DFT results

[BEEF-vdW] MnFe₂Pt₂Ni₅ [P4/mmm, No. 123]: near-Fermi-level density of states (DOS, window half-width ≈ 0.2 eV) = 1.172 states/eV per atom, spin polarisation of the electronic states near the Fermi level = -49.96 %, largest local magnetic moment (spin contribution) = 3.525 μ_B
[GGA-PBEsol] CoPd3 [I4/mmm]: near-Fermi-level density of states (DOS, window half-width ≈ 0.2 eV) = 1.131 states/eV per atom, average band velocity magnitude at E_F = 2.946 10⁵ m/s, spin polarisation of the electronic states near the Fermi level = -60.88 %, largest local magnetic moment (spin contribution) = 2.053 μ_B, magnetocrystalline anisotropy energy (MAE, easy axis positive) = 0.050 meV atom⁻¹, E_MCA/V (easy axis positive) = 0.589 MJ/m³; vs measured: Co0.25Pd0.75 (alloy, Fm-3m): magnetic anisotropy constant = 0.07 MJ/m³ (perpendicular film anisotropy Ku = MsHk/2, 50 nm sputtered film on MgO seed, nominal composition, approximate); CoPd3 (phase not stated): ordered moment = 1.92 μB (for Co, neutron diffraction)
[vdW-DF2] Hf3Te2 [I4/mmm], +1.5% uniaxial strain along [100]: near-Fermi-level density of states (DOS, window half-width ≈ 0.2 eV) = 0.647 states/eV per atom, strain energy = 1.586 meV atom⁻¹, uniaxial normal stress (compression negative) = 1.218 GPa
[HSE06 hybrid DFT] copper silver selenide [P6₃/mmc, No. 194], fixed NaCuSe cell: near-Fermi-level density of states (DOS, window half-width ≈ 0.2 eV) = 0.033 states/eV per atom
[rSCAN] Mn₂CoAl₃ [P4/mmm, No. 123], -1.5% equibiaxial strain in (001): near-Fermi-level density of states (DOS, window half-width ≈ 0.2 eV) = 0.341 states/eV per atom, spin polarisation of the electronic states near the Fermi level = -24.10 %, largest local magnetic moment (spin contribution) = 2.600 μ_B
[HSE06 hybrid DFT] Co3Sn4 [R-3m], on the lattice of Rh3Sn4: near-Fermi-level density of states (DOS, window half-width ≈ 0.2 eV) = 0.421 states/eV per atom, spin polarisation of the electronic states near the Fermi level = -7.79 %, largest local magnetic moment (spin contribution) = 1.834 μ_B
[HSE03] Al₂GaP₂As [I4mm, No. 107], +1.5% equibiaxial strain in (110): near-Fermi-level density of states (DOS, window half-width ≈ 0.2 eV) = 0.351 states/eV per atom
[mBEEF] ScInGaTiO₆ [R3, No. 146]: near-Fermi-level density of states (DOS, window half-width ≈ 0.2 eV) = 0.163 states/eV per atom, spin polarisation of the electronic states near the Fermi level = 94.91 %, largest local magnetic moment (spin contribution) = 0.892 μ_B
[DFT-LDA] Ti₇Te [Fm3̄m, No. 225], fixed Zr₇Te cell: near-Fermi-level density of states (DOS, window half-width ≈ 0.2 eV) = 2.002 states/eV per atom, largest local magnetic moment (spin contribution) = 0.000 μ_B
[r2SCAN meta-GGA] RhGa₂ [Fm3̄m, No. 225], fixed RhSn₂ cell: near-Fermi-level density of states (DOS, window half-width ≈ 0.2 eV) = 0.632 states/eV per atom, average band velocity magnitude at E_F = 6.781 10⁵ m/s, Voigt–Reuss–Hill shear modulus = 17.04 GPa, Young's modulus E in the Hill approximation = 39.43 GPa, stiffness matrix element C11 = 37.14 GPa, stiffness matrix element C12 = 10.16 GPa
[WC] white tin (tin): near-Fermi-level density of states (DOS, window half-width ≈ 0.2 eV) = 0.472 states/eV per atom, average band velocity magnitude at E_F = 12.82 10⁵ m/s
[GGA-PBEsol] beta′-AgCd: near-Fermi-level density of states (DOS, window half-width ≈ 0.2 eV) = 0.254 states/eV per atom, average band velocity magnitude at E_F = 15.13 10⁵ m/s
[TPSS] V₅S₄ [I4/m, No. 87], under uniaxial strain of +1% in the [001] direction: near-Fermi-level density of states (DOS, window half-width ≈ 0.2 eV) = 0.661 states/eV per atom
[r2SCAN meta-GGA] Li₂CaAg₂Sb₂ [R3̄m, No. 166], fixed Li₂CaAg₂As₂ cell: near-Fermi-level density of states (DOS, window half-width ≈ 0.2 eV) = 0.147 states/eV per atom
[r2SCAN meta-GGA] Re₂MoSe₄Te₂ [P3m1, No. 156]: near-Fermi-level density of states (DOS, window half-width ≈ 0.2 eV) = 0.483 states/eV per atom
[BLYP] VMn [Imma, No. 74]: near-Fermi-level density of states (DOS, window half-width ≈ 0.2 eV) = 0.745 states/eV per atom, average band velocity magnitude at E_F = 4.207 10⁵ m/s
[GGA-PBEsol] MnIr₂Al₃ [P4/mmm, No. 123], (110) in-plane biaxial strain of -3.6%, no out-of-plane cell relaxation: near-Fermi-level density of states (DOS, window half-width ≈ 0.2 eV) = 0.414 states/eV per atom, spin polarisation of the electronic states near the Fermi level = -67.97 %, largest local magnetic moment (spin contribution) = 1.350 μ_B, strain energy = 58.49 meV atom⁻¹, ⟨σ_∥⟩ (tension positive) = -22.02 GPa
[SOGGA11] InPt₅Pd₂ [I4/mmm, No. 139]: near-Fermi-level density of states (DOS, window half-width ≈ 0.2 eV) = 1.157 states/eV per atom
[DFT-LDA] CaCoRuGe₂ [I4̄m2, No. 119], under uniaxial strain of +2.4% in the [001] direction: near-Fermi-level density of states (DOS, window half-width ≈ 0.2 eV) = 0.604 states/eV per atom
[WC] tetracobalt nitride [Pm3̄m, No. 221], under 12 GPa pressure: near-Fermi-level density of states (DOS, window half-width ≈ 0.2 eV) = 1.313 states/eV per atom, spin polarisation of the electronic states near the Fermi level = -76.74 %, largest local magnetic moment (spin contribution) = 1.883 μ_B; vs measured: Co4N (Pm-3m): ordered moment = 1.75 μB (film, for Co, 17 K, polarised neutron reflectivity at 0.5 T)
[GGA-PBEsol] MnRu [Pm3̄m, No. 221]: near-Fermi-level density of states (DOS, window half-width ≈ 0.2 eV) = 0.639 states/eV per atom, average band velocity magnitude at E_F = 5.005 10⁵ m/s, spin polarisation of the electronic states near the Fermi level = 65.78 %, largest local magnetic moment (spin contribution) = 2.906 μ_B
[HSE06 hybrid DFT] BaSrNi₂Zn₂Ge₄ [C222, No. 21], under 4 GPa pressure: near-Fermi-level density of states (DOS, window half-width ≈ 0.2 eV) = 0.352 states/eV per atom
[GGA-PBEsol] WSi [P213], +4.5% uniaxial strain along [111], other dimensions held: near-Fermi-level density of states (DOS, window half-width ≈ 0.2 eV) = 0.620 states/eV per atom, strain energy = 35.65 meV atom⁻¹, uniaxial normal stress (compression negative) = 17.03 GPa
[r2SCAN meta-GGA] FeNi₅Pt [Imm2, No. 44]: near-Fermi-level density of states (DOS, window half-width ≈ 0.2 eV) = 1.026 states/eV per atom, spin polarisation of the electronic states near the Fermi level = -69.33 %, largest local magnetic moment (spin contribution) = 3.075 μ_B